DFT results

- Ir8 Mn1 Re1 (space group P4/m), uud state: MS1 (remark: doubtful) energy relative to the solution from a ferromagnetic initial guess 11.98 meV per Mn atom
- Cu2 Pt1 Sc3 (space group P4/mmm): HSE06 DOS near E<sub>F</sub> (about ±0.2 eV) 0.497 states/eV per atom
- Ag2 Al6 Ni1 Pt1 (space group Amm2): PBEsol ΔE<sub>f</sub> -0.30 eV per atom
- C<sub>4</sub>H<sub>8</sub>N<sub>2</sub>O<sub>2</sub>Te (space group P-1): HISS+SOC calculated direct band gap 3.333 eV
- Au2 Co2 Cu1 Sb1 (space group P-6m2): PBEsol magnetic moment 0.31 Bohr magnetons per atom
- CaZn2Si2 (space group I4/mmm): OFR2 (remark: doubtful: it includes the strain energy of another functional's geometry) ΔE<sub>f</sub> -0.31 eV per atom
- Br1 Mg1 O6 Tl1 (space group P312), keeping the MgTlO<sub>6</sub>I lattice: PBEsol C<sub>33</sub> 138.4 GPa, C<sub>44</sub> 17.75 GPa, polycrystalline Poisson's ratio ν (Hill average) 0.333, speed of sound (longitudinal, polycrystalline) 4.666 km/s, aggregate shear-wave velocity V<sub>S</sub> 2.335 km/s, elastic-constant Debye temperature T<sub>D</sub> 338.9 K
- Pd7 Ta1 (space group Fm-3m): EAM (force field) volume per atom 15.2 Å3/atom
- Co3 Pu1 (space group R-3m), biaxial ε<sub>∥</sub> = +0.5%, (0001) plane: PET-OMat-S (machine-learned potential) strain-induced change in total energy 0.652 meV per atom, mean biaxial stress (tension positive) 1.501 GPa
- Al1 Ni3 Ru1 Ti3 (space group R3m): r2SCAN DOS near E<sub>F</sub> (about ±0.2 eV) 0.829 states/eV per atom
- Al2 As2 Bi2 Ga1 In1 (space group Cm), keeping the InAl<sub>2</sub>GaAs<sub>2</sub>Sb<sub>2</sub> lattice: HSE06 calculated energy gap 0.45 eV
- NaGaHfTe4 (space group Cm): PBEsol calculated energy gap 0.00 eV
- Co2 Mn1 Pt1 (space group Pmmm): LDA (remark: not the ground state; doubtful) lowest optical-branch frequency at the BZ center (negative for an imaginary mode) 138.7 cm^-1
- Mo1 Nb2 S6 Se2 W1 (space group P1), biaxial ε<sub>∥</sub> = -2%, (001) plane: HSE06+D3(BJ) (remark: doubtful) calculated direct band gap 0.413 eV
- Hf1 Sn2 Te6 (space group C2/m), uniaxial strain ∥ [001]: -1%: r2SCAN+D3(BJ) lattice constant a 15.17 Å, lattice parameter b 3.994 Å, c lattice constant 9.814 Å, mass per unit volume 6.782 g cm⁻³, average nearest-neighbor distance 2.899 Å, minimum first-shell distance around Sn 2.920 Å
- Ba1 Ca1 Se1 Te1 (space group P2<sub>1</sub>/m), Pm-ordered, unlike-pair fraction 50%: PBEsol volume per atom 33.0 Å3/atom
- Cr1 Ga1 Pt2 (space group P4/mmm): AM05 DOS near E<sub>F</sub> (about ±0.4 eV) 0.413 states/eV per atom, maximum site-projected spin moment 3.459 μ_B
- Ge4 Pb1 Si10 Sn1 (space group Amm2): PBEsol volume per atom 22.4 Å3/atom
- Cd2 Mg1 S1 Se2 (space group Imm2): SCAN+rVV10 calculated direct band gap 1.578 eV
- Mg1 Pt8 (space group I4/mmm): GFN1-xTB (tight binding) C<sub>44</sub> 46.03 GPa, polycrystalline Poisson's ratio ν (Hill average) 0.407, speed of sound (longitudinal, polycrystalline) 3.356 km/s, aggregate shear-wave velocity V<sub>S</sub> 1.331 km/s, elastic-constant Debye temperature T<sub>D</sub> 178.1 K
- V2CoNiSi2 (space group P-4m2), -0.5% biaxial strain in the (001) plane: mBEEF (remark: doubtful) magnetic moment 0.16 Bohr magnetons per atom
- B1 Mg2 N3 Zn1 (space group P6<sub>3</sub>/mmc), biaxially strained by -2.25% in the (0001) plane, cell otherwise fixed: HSE06 calculated direct band gap 2.207 eV, directionally averaged hole effective mass (harmonic mean) 0.514 m_0, strain-induced change in total energy 11.78 meV per atom, mean biaxial stress (tension positive) -7.208 GPa
- Ag1 Au1 Zn2 (space group P4/mmm): PET-MAD-S 1.6 (machine-learned potential) volume per atom 15.6 Å3/atom [observed: Ag1 Au1 Zn2 (Fm-3m): volume = 15.60 Å³/atom (diffraction)]
- Nb3TaCo4 (space group P4/mmm): r2SCAN elastic-constant Debye temperature T<sub>D</sub> 410.2 K